| Compound | Space group | Case | experimental value | Theory | Remark | Result |
|---|---|---|---|---|---|---|
| Ti2AlN | P63/mmc | -1.6% uniaxial strain along [0001] | unstrained Ti2AlN (MAX phase, P63/mmc): band gap 0 eV (a metal, no gap) | DFT (LDA) | - | calculated bandgap energy 0.00 eV |
| zincblende cadmium selenide | - | - | CdSe (P63mc): volume 28.05 Å³/atom (diffraction) | DFT-r2SCAN | - | average volume per atom 28.9 Å³ per atom |
| C14H18Br2At2N2 | P-1 | at 3 GPa | - | DFT-HSE06 | doubtful: the cell isn't fully relaxed | effective mass of electrons 4.08 mₑ |
| orthorhombic W3TaSe8 | Imm2 | - | - | GFN1-xTB (tight binding) | - | average DOS within approximately ±0.4 eV of the Fermi level 0.351 states/eV per atom |
| tetragonal CoSc2Mg2 | I4/mmm | - | - | LAK | doubtful: it relaxed to a cell whose proportions differ from the given one's by over 8% | average DOS within approximately ±0.2 eV of the Fermi level 0.297 states/eV per atom; spin polarization near the Fermi level 46.73 %; largest on-site spin moment 1.690 μB |
| SrSn2Se3 | Immm | +1.2% uniaxial strain along [010] | - | DFT-HSE06 | - | calculated bandgap energy 1.00 eV |
| rhombohedral Ru2TaZrBa4O12 | R-3m | biaxial ε_∥ = +1%, (0001) plane | - | r²SCAN+D3(BJ) | - | calculated bandgap energy 0.00 eV |
| SnTiF6 | Fm-3m | - | - | rSCAN | - | calculated minimum direct band gap 2.635 eV |
| tetragonal Ni3IrCa2P4 | P-4m2 | - | - | DFT-HSE06 | - | average volume per atom 14.6 Å³ per atom |
| monoclinic CuCsAs | C2/m | biaxial ε_∥ = -1.5%, (100) plane | - | DFT-PBEsol | - | average volume per atom 29.4 Å³ per atom |
| MgZn2O3 | P3m1 | -1.2% uniaxial strain along [11-20] | - | DFT-r2SCAN | - | a 3.253 Å; lattice constant c 15.55 Å; volumetric mass density 4.774 g cm⁻³; average nearest-neighbor distance ⟨d_NN⟩ 1.967 Å; shortest Mg–neighbor distance in the first coordination shell 1.955 Å; largest Mg–ligand distance in the first coordination shell 1.979 Å |
| monoclinic Be2Hg2S3Te | Cm | - | - | DFT-HSE06 | - | strong-absorption onset (α = 10 μm⁻¹) 2.923 eV; reflectance R at λ = 589 nm 23.52 %; index of refraction at 589 nm 2.878; optical extinction coefficient at a wavelength of 589 nm 0.116; index of refraction at 193 nm 2.740; optical extinction coefficient at a wavelength of 193 nm 1.698 |